Simulation summary

HSE06+D3 predicts that diiridium trisulfide (space group Pbcn) has a unit-cell edge length a of 8.356 Å, a lattice constant b of 5.945 Å and a lattice parameter c of 6.082 Å.
HSEsol gives NdIr2 (space group Fd-3m) a unit-cell edge length a of 7.562 Å. Experimentally, it has a = 7.605 Å (C15 Cu2Mg type).
SCAN gives double perovskite Cs2TlAgBr6 a cell volume per atom of 34 Å3/atom.
HSEsol gives dimagnesium silicide (space group Fm-3m) a maximum phonon frequency at Γ with the non-analytical term correction of 358 cm⁻¹ and a zone-centre longitudinal optic mode frequency of 358 cm⁻¹. Measurements on it find a zone-centre LO phonon of 350 cm⁻¹ (300 K, free-carrier Drude term subtracted, dispersive Fourier reflection spectroscopy).
revPBE predicts that C15 LuRh2 has an E_f of -0.7 eV per atom.
revPBE gives scheelite-type strontium molybdate(VI) (space group I41/a) a maximum phonon frequency at Γ with the non-analytical term correction of 875 cm⁻¹.
GGA-PBEsol predicts that rutile titanium(IV) oxide has an E_f of -3.1 eV per atom. As measured, it has a formation enthalpy of -226 kcal/mol (rutile, 298 K).
r2SCAN+D4 predicts that hexagonal dipraseodymium trioxide has a unit-cell edge length a of 3.890 Å and a lattice parameter c of 6.062 Å. Experiment gives it a = 3.85, c = 6 Å (A-type (hexagonal La2O3 type)).
vdW-DF-cx gives tetraboron carbide (space group Cm) a unit-cell edge length a of 8.781 Å, a lattice constant b of 5.606 Å, a lattice parameter c of 5.052 Å and a β angle of 118.76 °.
GGA-PBEsol gives tetragonal CsAuBr3 perovskite (space group I4/mmm) a unit-cell edge length a of 7.640 Å and a lattice parameter c of 11.294 Å. Experiment gives it a = 7.787 Å (tetragonal distorted perovskite, single crystal, 298 K, single-crystal X-ray diffraction).
BLYP gives HoRh2 (space group Fd-3m) an E_f of -0.8 eV per atom.
vdW-DF-cx gives cadmium selenochromite spinel a unit-cell edge length a of 10.730 Å. Experiment gives it a = 10.755 Å (spinel).
PET-MAD (a learned potential that was trained on r2SCAN), at its own relaxed structure and not DFT's gives α-quartz germanium(IV) oxide (space group P3121) an E_f of -1.8 eV per atom. In experiments on it, the formation enthalpy is -557.82 kJ/mol (hexagonal, 298 K).
RPBE gives corundum-type Mg4Ta2O9 (space group P-3c1) a maximum phonon frequency at Γ with the non-analytical term correction of 773 cm⁻¹.
vdW-DF3-opt2 predicts that erbium monosilicide (space group Cmcm) has a unit-cell edge length a of 4.201 Å, a lattice constant b of 10.368 Å and a lattice parameter c of 3.783 Å. In experiments on it, a = 4.19, b = 10.35, c = 3.78 Å (diffraction, on the paper's own axes).
vdW-DF3-opt2 predicts that hafnium indium carbide MAX phase (space group P63/mmc) has a unit-cell edge length a of 3.306 Å and a lattice parameter c of 14.744 Å. When it is measured, a = 3.3, c = 14.73 Å (MAX phase).
revPBE+D3 predicts that BaZnF4 (space group Cmc21) has a cell volume per atom of 16 Å3/atom. As measured, BaZnF4 (Cmc21) has a volume of 14.79 Å³/atom (50 K, diffraction).
B3LYP gives thio-LISICON Li4GeS4 a unit-cell edge length a of 14.101 Å, a lattice constant b of 7.824 Å and a lattice parameter c of 6.303 Å. In the lab, Li4GeS4 (Pnma) shows a = 14.034, b = 7.755, c = 6.15 Å (diffraction, on the paper's own axes).
OFR2 gives TiAu2 (space group I4/mmm) a spin moment at the Ti site of 0.52 μB.
SCAN predicts that metallic silver (space group Fm-3m) has an incompressibility of 110 GPa. Measurements on it find a bulk modulus of 103.8 GPa (300 K, adiabatic).
vdW-DF3-opt2 gives orthorhombic platinum monosilicide an E_f of -0.7 eV per atom. Experimentally, it has a formation enthalpy of -120 kJ/mol (298.15 K).
HSE06 gives Ni2TiSn (space group Fm-3m) a cell volume per atom of 14 Å3/atom. Experimentally, it has a volume of 14.11 Å³/atom (diffraction).
revPBE predicts that ZrPd (space group Cmcm) has a cell volume per atom of 20 Å3/atom.
r2SCAN+rVV10 predicts that CsTa3O6(SeO3)2 (space group P-3m1) has a unit-cell edge length a of 5.542 Å and a lattice parameter c of 10.378 Å. Experimentally, it has a = 5.515, c = 10.571 Å (293 K, diffraction).
LDA gives altaite (lead monotelluride) an effective isotropic shear modulus μ of 29.4 GPa, a Young's modulus (isotropic average) of 73.5 GPa, a polycrystalline Poisson's ratio ν of 0.249, a second-order elastic constant C11 of 138 GPa, a second-order elastic constant C12 of 4.5 GPa and a second-order elastic constant C13 of 4.5 GPa. In the lab, it shows a shear modulus of 22 GPa (cubic, 293 K, polycrystal average from single-crystal data), a Young's modulus of 54.1 GPa (300 K, ultrasonic pulse-echo), a Poisson's ratio of 0.26, a C11 of 105.3 GPa (altaite, 298 K) and a C12 of 7.7 GPa (300 K).
OFR2 predicts that monoclinic copper difluoride has a cell volume per atom of 11 Å3/atom. In experiments on it, the volume is 11.57 Å³/atom (diffraction).
GGA-PBE predicts that YbAgGe (space group P-62m) has a cell volume per atom of 21 Å3/atom. When it is measured, the volume is 19.81 Å³/atom (diffraction).
r2SCANh gives rock-salt LiCl (space group Fm-3m) an incompressibility of 35 GPa. Experiment gives it a bulk modulus of 31.5 GPa (NaCl type).
HSE06 predicts that NiAs-type PtSn (space group P63/mmc) has an E_f of -0.7 eV per atom. As measured, it has a formation enthalpy of -117.2 kJ/mol (298 K, direct calorimetry).
SCAN predicts that KNb3O8 (space group Cmcm) has a unit-cell edge length a of 3.787 Å, a lattice constant b of 21.175 Å and a lattice parameter c of 8.958 Å. As measured, KNb3O8 (Cmcm) has a = 3.799, b = 21.16, c = 8.903 Å (diffraction, on the paper's own axes).
OFR2 predicts that Cu2ZnSnS4 (space group I-4) has a cell volume per atom of 20 Å3/atom. Experiment gives Cu2ZnSnS4 (I-4) a volume of 20.02 Å³/atom (293 K, diffraction).
GGA-PBEsol predicts that BiO(IO3) (space group Pca21) has a calculated E_gap of 2.3 eV. In the lab, BiO(IO3) (Pca21) shows an optical gap of 3.13 eV (orthorhombic, powder, 298 K, indirect, UV-vis diffuse reflectance).